Computed values

Formula; Space group; Case; experiment; Theory; Remark; Result
Br1 F4 Na1; I4/mcm, tetragonal; -; -; r²SCAN, with polar phonons by Feynman's polaron; -; Fröhlich polaron mass for electrons 4.766 m_0
Li1 Ru3 Th2; R-3m, rhombohedral; -; -; DFT (r2SCAN); -; mean atomic volume 18.4 Å³/atom
RbSm2CuSe4; Cmcm; -; -; DFT-PBEsol; -; ΔHf -1.51 eV atom⁻¹
Rb2Zr2O5; C2/m; -; -; hybrid DFT (HSE06); -; calculated band gap Eg 5.26 eV
LuScW2N6; C2/c; -; -; r²SCAN+rVV10; -; "ρ_calc 8.10 g cm⁻³; E_compound − E_competing phases 23 meV atom⁻¹; cohesive energy (E_coh) 6.64 eV atom⁻¹"
Ca1 In5 N2; P-3m1, trigonal; -; -; r²SCAN+rVV10; -; "majority-minus-minority spin polarisation of the current 0.0 %; r.m.s. velocity on the Fermi surface 11.05 10⁵ m/s; smallest principal value of the plasma frequency tensor 1.21 eV; ρλ product 31.2 10⁻¹⁶ Ω m²; resistivity–mean free path product along the most favorable axis 21.9 10⁻¹⁶ Ω m²; ρλ along the worst axis 219.6 10⁻¹⁶ Ω m²"
Al3 Ge1 Re2; P4mm, tetragonal; -; -; anisotropic Eliashberg theory in PBEsol; -; anisotropic Eliashberg Tc 11.5 K
Br1 Cu1; Cmcm, orthorhombic; -; Br1 Cu1 (F-43m): band gap 2.94 eV (298 K); hybrid DFT (HSE06); -; calculated Eg (direct) 2.68 eV
PdGe; Pm-3m; -; -; DFT-PBEsol; -; net magnetization 0.00 μ_B/atom
Ba1 Mg1 Na2 O8 P2; P-3m1, trigonal; -; -; hybrid DFT (HSE06); -; ΔHf -2.68 eV atom⁻¹
B2 Ra1 S4; I4, tetragonal; temperature: 300; -; Boltzmann equation in r²SCAN+rVV10; -; Tr(κL)/3 at 300 K from DFT (r2SCAN) and the Boltzmann transport equation 6.50 W m⁻¹ K⁻¹
Cl6 Mg1 Te1; P-31m, trigonal; -; -; r²SCAN+rVV10; -; mean atomic volume 26.7 Å³/atom
Ga1 Nb1 Ni1; F-43m, cubic; -; -; r²SCAN+rVV10; -; "ρ_calc 7.96 g cm⁻³; cohesive energy (E_coh) 5.34 eV atom⁻¹"
As2 Os1 Rh1; Pmn21, orthorhombic; -; -; isotropic Eliashberg theory in r²SCAN; -; r2SCAN-based critical temperature within the isotropic Migdal–Eliashberg formalism 2.0 K
Ag1 C2 K1 N2; P-31c, trigonal; -; refractive index 1.63 (at 589 nm, along c, 298 K); HSE06, of the electrons alone, at long wavelengths; -; "double refraction 0.125; RI 1.497"
La3 Sb2 Te1; Immm, orthorhombic; -; -; DFT-PBEsol; -; "ω_log 12.7 meV; product λ⟨ω²⟩ of EPC constant and mean square phonon frequency 36 meV²"
Mg1 O4 P1 Rb1; Pna21, orthorhombic; -; -; r²SCAN+rVV10; -; ΔHf -2.75 eV atom⁻¹
O8 S2 Zr1; P-3m1, trigonal; -; -; DFT (r2SCAN); -; "maximum phonon frequency ω_max at the Gamma point (no NAC) 1365 cm-1; frequency of the most intense Raman mode in the 700–1400 cm⁻¹ range 964 cm-1; absolute Raman efficiency of the dominant line in the 700–1400 cm⁻¹ window 418.9 10⁻⁹ per cm and steradian; combined scattering efficiency of all Raman peaks from 700 to 1400 cm⁻¹ (longitudinal optical phonons omitted) 479.9 10⁻⁹ per cm and steradian; fraction of the full spectrum's integrated Raman intensity due to the strongest line from 700 to 1400 cm⁻¹ 65 %"
As1 Sb1 Th1; P4/nmm, tetragonal; -; -; DFT-PBEsol; -; "phonon-limited electrical resistivity at 300 K in the lowest-resistivity direction 12.50 uOhm cm; maximum-to-minimum directional resistivity ratio 1.84; electron-phonon resistivity at 77 K in the Ziman approximation 2.59 uOhm cm; temperature coefficient of the phonon-limited resistivity at 300 K 0.35 % per K; Drude scattering time τ at 300 K 13.8 fs; PBEsol plasma energy 4.91 eV"
Br1 C1 Cl3; R3m, rhombohedral; -; -; rev-vdW-DF2; -; "ρ_calc 2.31 g cm⁻³; E_compound − E_competing phases 83 meV atom⁻¹"
RbCdF3; R-3; -; -; r²SCAN, of the electrons alone, at long wavelengths; -; "RI 1.460; double refraction 0.022"
Zr8Zn; P-62m; -; -; r²SCAN+rVV10; -; "ρ_calc 6.65 g cm⁻³; cohesive energy (E_coh) 5.46 eV atom⁻¹; DOS at EF 1.031 per eV per atom"
Co1 Ge1 H1 La1; P4/nmm, tetragonal; -; -; DFT-PBEsol; -; net magnetization 0.00 μ_B/atom
Na4Al3Si3O12I; P-43n; -; -; r²SCAN, of the electrons alone, at long wavelengths; -; "RI 1.533; double refraction 0.000"
B1 Na3 O3; Fdd2, orthorhombic; -; B1 Na3 O3 (P21/c): volume 12.18 Å³/atom (diffraction); a learned potential, on a structure that the potential relaxed and DFT didn't; -; "MLIP-relaxed volume (no DFT relaxation) 13.30 Å³/atom; formation energy from a machine-learning potential on its own relaxed structure without DFT relaxation -2.135 eV atom⁻¹; MLP-predicted formation energy with respect to competing phases for a structure relaxed by the MLP only, without DFT 95 meV atom⁻¹"
In2 Mg1 O5 Sr1; Cmcm, orthorhombic; -; -; DFT (r2SCAN); -; calculated band gap Eg 2.80 eV
Ge1 Li2 Pb1 S4; I-42m, tetragonal; -; -; DFT (r2SCAN); -; "DOS effective mass of electrons mde 3.04 m_0; minimum directional electron effective mass 0.44 m_0; heaviest principal electron mass 0.54 m_0; energy separation to the next conduction band at the CBM 1.28 eV; DOS effective mass md* for holes 2.86 m_0; lowest hole effective mass in any crystal direction 0.55 m_0"
Li1 Sn1; Pm-3m, cubic; -; -; DFT (r2SCAN); -; "hyperbolic bandwidth 0.00 eV; chroma in the L*a*b* color space 2; lightness index L* 97; a* (CIE 1976 L*a*b*) 0.00; colour coordinate b* 2; minimum plasma frequency over polarization directions 9.21 eV"
Cu4 Na1 Sb2; R-3m, rhombohedral; -; -; r²SCAN, for the best-conducting or the mean polarisation; above a zero of ε1 at 1.38 eV that is too damped to count; lowest plasmon energy (best-conducting or mean polarization) 14.03 eV
N1 Nb1 S1; Pmmn, orthorhombic; -; -; DFT (r2SCAN); -; ΔHf -1.03 eV atom⁻¹
Cu1 P2 Y1; P21/m, monoclinic; -; -; DFT (r2SCAN); -; "ρ_calc 5.22 g cm⁻³; E_compound − E_competing phases 12 meV atom⁻¹; cohesive energy (E_coh) 4.70 eV atom⁻¹; DOS at EF 0.12 per eV per atom"
Mo1 Re2 Ta1; Fm-3m, cubic; -; -; DFT (r2SCAN); -; "ρ_calc 17.18 g cm⁻³; E_compound − E_competing phases 81 meV atom⁻¹; cohesive energy (E_coh) 7.35 eV atom⁻¹; DOS at EF 0.63 per eV per atom"